DFT results

Al6Cd4O12S (I-43m, No. 217), Cd(Al) (q = 0) defect, 46-atom supercell, elemental reference states by HSE (remark: doubtful: it includes the strain energy of another functional's geometry) → energy of formation 8.95 eV
Hf-Au-Al compound Hf3Au2Al (Fd-3m, No. 227), Cu(Au) defect, 1 out of 8 by GGA-PBEsol → substitutional energy 0.56 eV
potassium copper niobium selenide K2CuNbSe4 (Fddd, No. 70), (010)-oriented surface, film thickness 16.7 Å by HISS → theoretical band gap 2.25 eV
HZn2BO4 (P21, No. 4), Cu(Zn) defect (site 2 of 2), 1 out of 8 by MGGAC (remark: doubtful) → theoretical max. energy gap near EF 1.664 eV [lab value: undoped HZn2BO4 (P21): band gap 5.33 eV (powder, 295 K, diffuse reflectance)]
BaAu2GeSn (P4/nmm), neutral Ba vacancy, 30-atom cell by HSE → near-Fermi-level density of states (DOS, window half-width ≈ 0.4 eV) 0.400 states/eV per atom
Ag-Cu-Al compound AgCuAl4 (P3m1, No. 156), (11-20)-oriented surface, film thickness 5.7 Å by r²SCAN (remark: doubtful: the cells may differ in a second way, such as a distortion that only some of them made, so their differences needn't come from the stated change) → γ_surf 1.01 J m⁻²
Zr-Fe-Cu compound Zr4FeCu3 (P4/mmm, No. 123), (110)-oriented surface, film thickness 11.3 Å by r²SCAN → near-Fermi-level density of states (DOS, window half-width ≈ 0.2 eV) 0.768 states/eV per atom, spin polarisation near the Fermi level -11.45 %, largest local magnetic moment (spin contribution) 2.079 μ_B
VRh2Ga (P4/mmm), Au substituting for Rh, 1 in 16 by r2SCAN+SOC → near-Fermi-level density of states (DOS, window half-width ≈ 0.4 eV) 0.599 states/eV per atom